Simulation summary

At the GGA-PBEsol level, tetragonal GeHfO8TiZr (I-4, No. 82) (uniaxial strain ε = -1.5% along [001]) shows a strain-induced change in total energy of 2.269 meV per atom and a σ_uniaxial (tensile > 0) of -4.428 GPa.

At the rigid-ion Morse (force field) level, rhombohedral ordered Mg0.5Zn0.5O (R-3m, No. 166) (uniaxial strain ε = -1.5% along [11-20]) shows a mean atomic volume of 9.2 Å³ per atom.

According to MACE-MPA-0 (machine-learned potential), rhombohedral ordered ZnGa1.5Al0.5O4 (R-3m, No. 166) ((0001) biaxial strain, ε = +1.5%) has a strain-induced change in total energy of 5.033 meV per atom and an avg. in-plane stress (+ = tension) of 4.983 GPa.

At the GGA-PBE level, InGa4AlSb6 (P3m1) shows a mean atomic volume of 31.2 Å³ per atom.

According to PET-OMat-S+D3(BJ) (machine-learned potential), tetragonal ordered Cs0.5Rb0.5SnBr3 (P4/mmm, No. 123) has a mean atomic volume of 39.2 Å³ per atom.

At the GGA-PBE level, monoclinic HfO8Sn3 (P2, No. 3) (remark: without LO-TO splitting) shows a maximum zone-center phonon frequency (no LO-TO splitting) of 709 cm-1.

According to LDA, α-Ta2C (P-3m1) (-1.2% biaxial strain in the (0001) plane) has a N(E_F) of 0.232 states/eV per atom, a strain-induced change in total energy of 7.790 meV per atom and an avg. in-plane stress (+ = tension) of -7.741 GPa.

According to GFN1-xTB (tight binding), trigonal CSi3 (P3m1, No. 156) has a C44 of 50.72 GPa, an isotropic Poisson ratio (VRH) of 0.270, a theoretical Vickers hardness (H_v, empirical model) of 9.462 GPa, a polycrystalline longitudinal sound velocity of 8.996 km s⁻¹, an aggregate shear-wave velocity V_S of 5.053 km s⁻¹ and a Debye temperature Θ_D from the average sound velocity of 660.5 K.

According to GGA-PBE, YTiO3 (Pm-3m) (remark: doubtful: it includes the strain energy of another functional's geometry) has an E_form of -2.96 eV atom⁻¹.

At the PET-OMat-S (machine-learned potential) level, HgCuSTe (R3m) shows a mean atomic volume of 25.5 Å³ per atom.

At the GGA-PBE level, Cd3SSe2 (P-3m1) shows a mean atomic volume of 22.7 Å³ per atom.

At the GGA-PBE level, hcp Cd ((0001) biaxial strain, ε = +2%) shows an electronic DOS in a window of about ±0.2 eV centered on the Fermi energy of 0.324 states/eV per atom and an avg. in-plane stress (+ = tension) of 1.518 GPa.

According to SevenNet-0 (machine-learned potential), orthorhombic ordered AlAs0.5Sb0.5 (Ima2, No. 46) has a mean atomic volume of 26.6 Å³ per atom.

At the GGA-PBEsol level, ZnTe (F-43m) (+2.25% biaxial strain in the (001) plane) (remark: without LO-TO splitting) shows a maximum zone-center phonon frequency (no LO-TO splitting) of 175 cm-1. As measured, unstrained ZnTe (zinc blende, F-43m) has a highest zone-centre phonon of 177 cm⁻¹ (single crystal, 300 K, off-resonance Raman).

At the PBE+D3 level, trigonal MgO6Zn5 (P3m1, No. 156) (under biaxial strain of +2% in the (0001) plane, other dimensions fixed) (remark: doubtful: the differences between the cells may be largely numerical noise or rounding) shows an effective mass of electrons of 0.19 m_e.

At the GGA-PBE level, monoclinic PtTe4W (P2/m, No. 10) (remark: doubtful: it includes the strain energy of another functional's geometry) shows an E_form of 0.03 eV atom⁻¹.